DFT results

optB88-vdW+U+SOC predicts that tetragonal Ge2 Ni1 Ru1 Sm1 [No. 119] has a theoretical band gap of 0.00 eV.
In experiments on unstrained Se2 Si1 (Ibam), the volume is 28.28 Å³/atom (diffraction). r2SCAN meta-GGA predicts that monoclinic Se2 Si1 [No. 14] (-2% [010] uniaxial strain) has a cell volume per atom of 26.6 Å³ per atom.